Computed values

r2SCAN meta-GGA run on Br8 Co3 Zn1, free-standing 2D crystal finished: net moment = 0.75 μB per atom
DFT (PBE) run on hexagonal rhodium monoboride, point defect C_B, 1-in-16 replacement finished: density of states within about 0.4 eV of the Fermi level = 0.155 states/eV per atom
DFT (PBEsol) run on CdTiO3 (R32) finished: density = 5.871 g/cm³, mean distance to the nearest neighbour = 2.008 Å, lattice constant a = 5.431 Å, lattice constant c = 13.84 Å, mean distance from Ti to its 6 nearest neighbours = 1.979 Å [expt.: CdTiO3 (orthorhombic, Pnma): density = 6.5 g/cm³ (298 K)]
PBE0@PBE run on zinc-blende aluminum phosphide(110) surface, film thickness 5.8 Å finished: computed smallest direct gap = 1.922 eV [expt.: bulk AlP (zincblende, F-43m): smallest direct gap = 3.62 eV (300 K, excitonic gap, photoluminescence)]
PBE0@PBE run on indium monoselenide, free-standing 2D crystal finished: electron affinity = 3.66 eV
WC run on Cd2 Ni3 Si1 Ti3 (Amm2, No. 38) finished: density of states within about 0.4 eV of the Fermi level = 0.761 states/eV per atom
DFT (PBE) run on monoclinic hafnium oxide(001) surface (P2₁/c, No. 14), film thickness 13.1 Å finished: surface energy = 1.43 J/m²
PET-OMat-S (machine-learned potential) run on Al1 Ga4 In3 N8 (Pm, No. 6) finished: bulk modulus = 147 GPa
optB86b-vdW run on C40 chromium disilicide(0001) surface, film thickness 8.4 Å finished: work function = 4.39 eV [expt.: CrSi2 (P6222): work function = 3.7 eV]
HSEsol run on rock-salt ytterbium monosulfide(001) surface (Fm3̄m, No. 225), film thickness 11.3 Å (remark: 4f levels left out) finished: computed band gap = 2.88 eV [expt.: bulk YbS (Fm-3m): optical gap = 0.98 eV (optical spectroscopy)]
DFT (PBEsol) run on Si3CSn2 (Imm2), (010) surface, 11.8 Å film finished: mean distance to the nearest neighbour = 2.228 Å, distance between the film's outermost nuclei = 10.25 Å, shortest distance between two atoms = 2.076 Å
DFT (PBEsol) run on α-quartz silica (P3₂21, No. 154), neutral point defect V_O, O-rich limit, 27-atom supercell finished: defect formation energy = 5.41 eV
WC run on hexagonal close-packed lutetium(112̄0) surface, film thickness 8.6 Å finished: work function = 2.44 eV [expt.: Lu (hcp, P63/mmc): work function = 3.3 eV]
DFT (PBE) run on platinum ditelluride, (101̄0) thin film, about 10 Å thick, with sulfur in place of the outermost tellurium finished: computed band gap = 0.00 eV
DFT (PBE) run on NiAs-type chromium antimonide(101̄0) surface, film thickness 10.4 Å finished: density of states within about 0.2 eV of the Fermi level = 0.448 states/eV per atom, spin polarisation near the Fermi level = 49.01 %, largest spin moment on one atom = 3.090 μB
DFT (PBEsol) run on fcc calcium(110) surface, film thickness 9.8 Å finished: density of states within about 0.2 eV of the Fermi level = 1.322 states/eV per atom
DFT (PBE) run on As1 Ga4 P3 (P4̄m2, No. 115), point defect Pb_Ga (next to 4 P), 1-in-16 replacement finished: computed widest gap near the Fermi level = 0.556 eV, computed gap between filled and empty levels = 0.000 eV [expt.: GaP0.75As0.25 (alloy, F-43m): band gap = 2.12 eV (300 K, indirect, single-crystal epitaxial film, optical measurement)]
DFT (PBEsol) run on HfTiO4 (P-421m), neutral Li interstitial, 24-atom cell, from the pure elements finished: defect formation energy = -1.10 eV
r2SCAN meta-GGA run on palladium ditelluride (Pa3̄, No. 205) finished: volume = 24.7 Å³ per atom [expt.: PdTe2 (P-3m1): volume = 23.90 Å³/atom (113 K, diffraction)]
PBE+D3(BJ) run on 6H-cadmium iodide (P3̄m1, No. 164), free-standing 2D crystal, 1 ML finished: ionization potential = 6.27 eV
r2SCAN meta-GGA run on HfCr2 (P63/mmc) finished: energy of formation = 0.11 eV per atom
r2SCAN meta-GGA run on TaNbAsP (Imm2), (010) surface, 3.4 Å film (remark: doubtful: it includes the strain energy of another functional's geometry) finished: surface energy = 1.85 J/m²
DFT (PBE) run on Ir1 Ru1(112̄0) surface (R3̄m, No. 166), film thickness 8.1 Å finished: mean distance to the nearest neighbour = 2.594 Å, distance between the film's outermost nuclei = 6.546 Å, shortest distance between two atoms = 2.565 Å
PET-OMat-S (machine-learned potential) run on Hf1 Ni2 Si2(100) surface (I4/mmm, No. 139), film thickness 7.5 Å finished: surface energy = 2.10 J/m²
PET-OMat-S (machine-learned potential) run on Br1 Ca2 Cl3 (Pm, No. 6) finished: energy of formation = -2.49 eV per atom
MACE-MPA-0 (machine-learned potential) run on Ga1 In1 O6 Sc2 (R3, No. 146) finished: volume = 11.8 Å³ per atom
PBE0@PBE run on Pt1 S4 Sn1(110) surface (Imma, No. 74), film thickness 5.1 Å finished: ionization potential = 6.64 eV
MACE-MPA-0 (machine-learned potential) run on Ga1 In2 N5 Sc2 (Cm, No. 8), neutral point defect V_N (site 2 of 5), 30-atom supercell, elemental reference states finished: defect formation energy = 1.75 eV
r2SCAN+D3(BJ) run on Br8 Hf1 Zr1 (P2, No. 3) finished: energy of formation = -1.82 eV per atom
DFT (PBEsol) run on C1 Ge2 Si1(112̄0) surface (P3m1, No. 156), film thickness 7.0 Å finished: ionization potential = 4.57 eV
LAK run on Hg1 K1 Sb1 (P6₃/mmc, No. 194), neutral point defect V_Hg, 24-atom supercell, elemental reference states (remark: doubtful: it includes the strain energy of another functional's geometry) finished: defect formation energy = 0.64 eV
HSE06+D3(BJ) run on As2Se3 (R-3m), sheet, 2 layers finished: computed smallest direct gap = 0.915 eV [expt.: bulk As2Se3 (phase not stated): smallest direct gap = 2.0 eV (single crystal, 300 K, optical absorption)]